Computed values

In the lab, GaLiS2 (Pna21) shows a band gap of 3.93 eV (300 K, optical absorption). orthorhombic GaLiS$_{2}$ (r²SCAN-relaxed geometry) was studied in mTASK, where its calculated band gap equals 4.9 eV.

K2Zn(CN)4 in Fd-3m was studied in r2SCANh, where its calculated band gap equals 7.5 eV.

Measurements on CaSe (Fm-3m) find a band gap of 3.85 eV (NaCl type, single crystal, 2 K, indirect, X conduction band to Gamma valence band). Within DFT-HSE06, rock salt CaSe is found to have a calculated band gap of 3.0 eV.

When CdSb (Pbca) is measured, the band gap is 0.45 eV (298 K). Within DFT-HSE06, orthorhombic CdSb in Pbca (after r2SCAN+rVV10 structural relaxation) is found to have a calculated band gap of 0.5 eV.